How well do first-principles methods describe Nd2Ni2Cd (P4/mbm)?

Volume
- calculated, DFT-r2SCAN: 21.35 Å³/atom
- calculated, DFT-PBE: 21.63 Å³/atom
- expt.: 21.33 Å³/atom (diffraction)

Lattice constant c
- calculated, DFT-PBE: 3.869 Å
- expt.: 3.783 Å (single crystal, single-crystal X-ray diffraction)

Lattice constant a
- calculated, DFT-PBE: 7.478 Å
- expt.: 7.509 Å (single crystal, single-crystal X-ray diffraction)